Calculated properties

Q: What does r²SCAN give for CsSnBrI2 perovskite (P4/mmm) (-1.5% biaxial strain in the (001) plane) (remark: doubtful)?
A: The energy relative to the unstrained cell is 3.317 meV/atom.

Q: What does r²SCAN give for Ca2BiNbO6 (Amm2)?
A: The energy of formation is -2.6 eV/atom.

Q: What does PBEsol give for BiRuO3 (R3c)?
A: The energy of formation is -1.0 eV/atom.

Task: estimate the PBEsol result for CoNi3Si4 (R3).
Answer: lattice constant a 6.291 Å, lattice constant c 7.646 Å, density 6.602 g/cm³ and mean distance to the nearest neighbour 2.330 Å

Task: estimate the PBEsol result for MoNi2Cu (Fm-3m).
Answer: energy of formation 0.1 eV/atom

Task: estimate the LAK result for CdZrO2Se (P4/mmm).
Answer: density of states within about 0.2 eV of the Fermi level 0.152 states/eV per atom

Q: What does PBE+D3(BJ) give for BiSbTe2 (P3m1)?
A: The energy of formation is -0.2 eV/atom.

Task: estimate the rev-vdW-DF2 result for AlInN2 (Pmma).
Answer: volume 17 Å³/atom

Q: What does PBE+D3 give for InGaAl2O6 (Cm)?
A: The mean electron mass is 0.28 m_e.

Task: estimate the GFN1-xTB (tight binding) result for Ga3Al2P4As (Cm) (+2% uniaxial strain along [001]).
Answer: volume 22 Å³/atom

Task: estimate the PBEsol result for MnFeNi2 (I-4m2) (+1.5% uniaxial strain along [100], other dimensions held) (remark: not the ground state).
Answer: mean distance to the nearest neighbour 2.429 Å, shortest distance from Mn to its first shell of neighbours 2.426 Å and longest distance from Mn to its first shell of neighbours 2.474 Å

Q: What does PET-OMAD-S (machine-learned potential) give for Al2PAs (F-43m)?
A: The shear modulus (Hill average) is 38.53 GPa, the Young's modulus (Hill average) is 98.84 GPa, the highest zone-centre vibration of the computed cell is 410.8 cm⁻¹ and the energy relative to the P-4m2 order is 1.526 meV/atom.

Q: What does PBEsol give for tantalum carbide (Fm-3m) (on the lattice of PaC)?
A: The density of states within about 0.2 eV of the Fermi level is 0.506 states/eV per atom and the mean Fermi velocity is 6.753 10⁵ m/s.

Task: estimate the r²SCAN result for CoSbS (P213) (-2.4% biaxial strain in the (001) plane).
Answer: volume 16 Å³/atom
When unstrained CoSbS (Pmn21) is measured, the volume is 17.15 Å³/atom (diffraction).

Task: estimate the rVV10 result for PbCdS2 (P4/mmm).
Answer: density of states within about 0.2 eV of the Fermi level 0.145 states/eV per atom, shear modulus (Hill average) 28.90 GPa, Young's modulus (Hill average) 74.68 GPa, elastic constant C11 97.06 GPa, elastic constant C12 55.09 GPa and elastic constant C13 27.58 GPa

Q: What does PET-OMat-S (machine-learned potential) give for Co3O2F4 (Pmn21) (remark: not the ground state)?
A: The volume is 11 Å³/atom.

Task: estimate the r²SCAN result for Pb2LaTaO6 (P4/mmm).
Answer: energy of formation -2.2 eV/atom

Q: What does r²SCAN give for NiAgIn2 (C2/m)?
A: The density of states within about 0.4 eV of the Fermi level is 0.385 states/eV per atom.

Q: What does r²SCAN give for Ba3Al2Si2 (Immm)?
A: The longest distance from Al to its first shell of neighbours is 2.602 Å.

Q: What does r2SCAN+rVV10 give for MoReTe4 (P-6m2) (at 2 GPa) (remark: doubtful)?
A: The largest spin moment on one atom is 1.012 μB.

Task: estimate the PW91 result for willemite-II silicon nitride (-0.5% biaxial strain in the (001) plane).
Answer: volume 10 Å³/atom
In experiments on unstrained Si3N4 (P63/m), the volume is 10.40 Å³/atom (295 K, diffraction).

Q: What does vdW-DF-C09 give for Zn2Sc2S5 (P-3m1)?
A: The bulk modulus is 61 GPa.

Task: estimate the PBE result for RuNi (P4/nmm).
Answer: energy of formation 0.1 eV/atom

Task: estimate the rev-vdW-DF2 result for Ti4SiC (Imma) (remark: doubtful: it includes the strain energy of another functional's geometry).
Answer: energy of formation -0.3 eV/atom